Calculations on the (100) facet of thallium hexafluoroantimonate (TlSbF6) in C2/m (11.4 Å thin film) with PBEsol yield a mean distance to the nearest neighbour of 2.009 Å, a distance between the film's outermost nuclei of 11.48 Å and a shortest distance between two atoms of 1.883 Å.
With r2SCAN+SOC, we obtain for a neutral Cu-on-Ti antisite (next to 8 Ru) in Ti3Ru2Cu in P4/mmm (24-atom cell) a density of states within about 0.4 eV of the Fermi level of 0.688 states/eV per atom.
Calculations on the neutral point defect Li_Os in OsLiCl6 in C2/m (32-atom supercell, elemental reference states) with rVV10 yield a defect formation energy of 1.7 eV.
Calculations on RbLaS2 in R-3m with GW (G0W0@r2SCAN) yield a theoretical widest gap near the Fermi level of 4.471 eV and a theoretical gap between filled and empty levels of 4.471 eV. Measurements on RbLaS2 (R-3m) find a band gap of 3.84 eV (doped, band edge in photoluminescence excitation).
Calculations on the neutral point defect Li_i in TiP2S6 in R3 (36-atom host supercell) with r2SCAN+D3(BJ) yield a largest shift of a host atom of 0.094 Å.
With r2SCAN+D3(BJ), we obtain for a 2D sheet of ordered W0.2Mo0.8Se2 in Cm (1-layer) a mean electron mass of 0.48 m_e.
With AM05, we obtain for I substituting for Se (site 2 of 5) in Cd3Zn3Se5Te in P3m1 (1 in 15) (remark: doubtful: it includes the strain energy of another functional's geometry) a substitution energy of 1.3 eV.
With rev-vdW-DF2, we obtain for HfWTe2S2 in Cm a theoretical band gap of 0.0 eV.
With PBEsol, we obtain for the point defect Cu_Mg (site 2 of 2) in ZnCdMg6O8 in Cmmm (1 of 12 replaced) a substitution energy of 4.9 eV.
With r²SCAN, we obtain for P substituting for S (site 3 of 3) in CsAgTeS3 in P21/c (1 in 12) a net spin moment of the cell of 1 μB and a largest spin moment on one atom of 0.368 μB.
With HSE06, we obtain for the Ru3W (100) surface in I4/mmm (5.7 Å thin film) a work function of 4.7 eV.
With PBEsol, we obtain for CsICl6 in R-3m an energy of formation of -0.8 eV/atom.
Calculations on InTa4Se4S4 in F-43m with r²SCAN yield an energy of formation of -1.0 eV/atom.
With HSEsol, we obtain for Al4PtPd5Ca2 in Cmmm (remark: doubtful) a density of states within about 0.4 eV of the Fermi level of 0.204 states/eV per atom.
Calculations on Cs3H2F in Immm with PBEsol yield a lowest optical phonon at the zone centre (negative if imaginary) of 38.21 cm⁻¹.
With r²SCAN, we obtain for the point defect Bi_Si in BC8 silicon (1 of 64 replaced) a substitution energy of 1.5 eV.